* Os4Al3Si (space group P4/mmm), on the lattice of Fe4Al3Si: LDA calculated band gap E_g 0.00 eV
* CoSi (space group C2/m): PBEsol (remark: doubtful: it relaxed to a cell whose proportions differ from the given one's by over 8%) B_0 198 GPa [observed: CoSi (P213): bulk modulus = 207 GPa]
* ZnCrF6 (space group R-3), -2.4% uniaxial strain along [0001]: r2SCAN (remark: without LO-TO splitting) highest Γ-point phonon frequency 649 1/cm
* NiWTe (space group P3m1): BEEF-vdW (remark: without LO-TO splitting) highest Γ-point phonon frequency 188 1/cm